Simulation summary

[MPB, on r²SCAN+rVV10 with the gap of HSE06] trigonal MoAsTe2 in P-3m1, #164: minimum center-to-center spacing of two waveguides at a wavelength of 1550 nm = 780 nm
[r²SCAN+rVV10] Sb2Se5 in P21: bulk elastic modulus = 11 GPa
[Boltzmann equation in r²SCAN] Be4B6O13 in I-43m, temperature: 300: orientationally averaged κ_lat at 300 K from r2SCAN = 12.3 W/m·K, κ_lat along the lowest-conductivity axis (T = 300 K, BTE, r²SCAN) = 12.27 W/m·K, κ_ph anisotropy ratio (max/min, 300 K, r2SCAN-BTE) = 1.00, ⟨Γ/ω⟩ (phonon BTE, r2SCAN, 300 K) = 1.43 %, relative coherence contribution to the lattice thermal conductivity at 300 K (BTE, r2SCAN) = 7.20 %
[r²SCAN+rVV10] tetragonal HfF4 in I4/mmm, #139, (213) surface plane: surface energy = 0.34 J m-2
[HSE06 hybrid DFT] orthorhombic ordered Cs0.5Na0.5HgF3 in Pmc21, #26: computed band gap = 3.07 eV
[r2SCAN meta-GGA] monoclinic YSiHBrF3 in P2/m, #10: shear elastic modulus = 9 GPa, Young's modulus E = 23 GPa
[r2SCAN meta-GGA] SrTiPd2Sb2 in I-42d, temperature: 300: LTC in the direction of easiest heat flow at 300 K from the phonon Boltzmann equation at the r2SCAN level = 1.59 W/m·K, direction-averaged phonon thermal conductivity of the isotopically pure crystal at 300 K from the Boltzmann transport equation with r2SCAN = 1.45 W/m·K, r2SCAN BTE 4ph share of heat-carrying phonon scattering at T = 300 K = 12.0 %, MFP below which phonons contribute 50% of κ_lat at 300 K (r²SCAN, BTE) = 15.2 nm, BTE-calculated LTC along the a axis at 300 K using r2SCAN = 1.36 W/m·K, phonon thermal conductivity along b at 300 K from r²SCAN Boltzmann transport calculations = 1.36 W/m·K
[r2SCAN meta-GGA] orthorhombic MoRu3B8 in Pmm2, #25: ρ = 7.49 g/cc, ΔE vs. competing phases = 3 meV per atom, energy of cohesion = 6.51 eV atom⁻¹, DOS at the Fermi level = 0.24 per eV per atom
[r²SCAN+D4] monoclinic Zr3Te4Se2 in C2/m, #12, (001) surface plane: surface energy = 0.12 J m-2
[r²SCAN+rVV10] Sb2S5 in Ama2: net magnetization = 0.00 μ_B/atom
[HSE06 hybrid DFT] orthorhombic MnPdO4 in P21212, #18: volume = 9.6 Å³ per atom
[r2SCAN meta-GGA] orthorhombic ordered YGa0.5Al2.5 in Amm2, #38: net magnetization = 0.00 μ_B/atom
[r²SCAN+rVV10] tetragonal SrCu2SiTe4 in I-42m, #121: bulk elastic modulus = 40 GPa
[r2SCAN meta-GGA] double perovskite Tl2NiMnO6, (010) surface plane: surface energy = 1.20 J m-2
[r²SCANh] monoclinic Na2Zn4W4SiO16F6 in C2/m, #12, treated as non-magnetic: computed minimum direct energy gap = 4.54 eV, ρ = 6.32 g/cc
[r²SCAN, at 300 K with vibrations] rhombohedral Ca2Pt3O8 in R-3m, #166: r2SCAN volume at 300 K including vibrational effects = 13.32 Å³ per atom; vs lab value: volume = 13.13 Å³/atom (diffraction)
[r2SCAN meta-GGA] CaLuCuZn3As4 in P3m1, temperature: 300: LTC in the direction of easiest heat flow at 300 K from the phonon Boltzmann equation at the r2SCAN level = 3.37 W/m·K, direction-averaged phonon thermal conductivity of the isotopically pure crystal at 300 K from the Boltzmann transport equation with r2SCAN = 2.72 W/m·K, r2SCAN BTE 4ph share of heat-carrying phonon scattering at T = 300 K = 13.1 %, MFP below which phonons contribute 50% of κ_lat at 300 K (r²SCAN, BTE) = 34.6 nm, BTE-calculated LTC along the a axis at 300 K using r2SCAN = 3.37 W/m·K, phonon thermal conductivity along b at 300 K from r²SCAN Boltzmann transport calculations = 3.37 W/m·K
[r2SCAN meta-GGA] ReRu2IrSi6 in Pbcn: net magnetization = 0.00 μ_B/atom
[r²SCAN+rVV10] tetragonal Li2ZnSnS4 in I-4, #82: ΔE_f = -1.05 eV atom⁻¹
[r2SCAN meta-GGA] rhombohedral NaLiYScSeS3 in R-3m, #166: bulk elastic modulus = 51 GPa
[HSE06 hybrid DFT] wurtzite-derived MgGeN2: net magnetization = 0.00 μ_B/atom
[r2SCAN meta-GGA] rhombohedral BiCdO3 in R3, #146: shear elastic modulus = 38 GPa, Young's modulus E = 104 GPa
[DFT (PBEsol)] C40 NbSi2: ΔE_f = -0.66 eV atom⁻¹; vs lab value: formation enthalpy = -32.1 kcal/mol (298 K)
[r2SCAN meta-GGA] La3Ni3Si7 in Amm2, (106) surface, no spin: surface energy = 1.38 J m-2